Simulation summary

Formula & Space group & System & Theory & Remark & Result & measured \\
\hline
SrTa2O6 & P4/mmm & +2% biaxial strain in the (001) plane & HSE & - & strong-absorption onset (α = 10 μm⁻¹) 4.681 eV; 589 nm reflectivity 12.30 %; refractive index n (λ = 589 nm) 2.080; extinction coefficient at 589 nm 0.000; refractive index n (λ = 193 nm) 2.247; extinction coefficient at 193 nm 1.074 & - \\
FeCu$_{4}$S$_{5}$ & I$\bar{4}$, No. 82 & - & GGA-PBEsol & - & mean atomic volume 17 Å^3/atom & - \\
In$_{7}$GaTe$_{3}$Se$_{5}$ & P3m1, No. 156 & at 1.5 GPa & HSE06+D3 & - & mean atomic volume 30 Å^3/atom & - \\
CaCu$_{2}$SiTe$_{3}$S & Pc, No. 7 & - & PBEsol+D3(BJ) & - & heat of formation -0.4 eV/atom & - \\
TaW$_{2}$Mo$_{5}$ & P4$_{2}$/mmc, No. 131 & - & EAM (force field) & - & transverse acoustic velocity v$_{T}$ in polycrystalline form 3.023 km s⁻¹; θ$_{D}$ from elastic constants 399.4 K & - \\
alpha-oxygen & - & +1% [010] uniaxial strain & r2SCAN+D3(BJ) & doubtful: a reported test of magnetic order or of stability may not show what is said of it & net magnetization 1.0 μ_B/atom & - \\
Li$_{3}$NbO$_{4}$ (lithium orthoniobate) & I$\bar{4}$2m, No. 121 & lattice fixed to that of Li$_{3}$VO$_{4}$ & WC & - & calculated E$_{gap}$ 5.3 eV & - \\
TaNbO$_{5}$ & Pm, No. 6 & - & HSE & - & calculated min. direct gap 3.755 eV & - \\
Y$_{3}$ZrO & Pm$\bar{3}$m, No. 221 & - & r²SCAN & - & heat of formation -1.2 eV/atom & - \\
InHfTi$_{2}$N$_{4}$ & P2/m, No. 10 & - & PET-OMat-S (machine-learned potential) & - & softest optical mode frequency at q = 0 (negative if unstable) 83.56 1/cm & - \\
rock-salt potassium bromide & - & -1.5% [111] uniaxial strain & GGA-PBEsol & without LO-TO splitting & highest Γ-point phonon frequency 114 1/cm & KBr (Fm-3m): highest zone-centre phonon 115 cm⁻¹ (film, far-infrared transmission) \\
MnN2S2 & P-3m1 & - & r2SCAN+rVV10 & - & mean atomic volume 19 Å^3/atom & - \\
Sr$_{2}$BiI & P4/mmm, No. 123 & - & PET-OMat-S (machine-learned potential) & - & mean atomic volume 40 Å^3/atom & - \\
Sr2In2S5 & Ima2 & - & B1WC & - & calculated E$_{gap}$ 1.4 eV & - \\
wurtzite cadmium selenide & P6$_{3}$mc, No. 186 & - & LDA & - & mean atomic volume 27 Å^3/atom & volume 28.05 Å³/atom (diffraction) \\
Pt$_{3}$Ag & Pmm2, No. 25 & - & LDA & doubtful: it includes the strain energy of another functional's geometry & heat of formation 0.1 eV/atom & - \\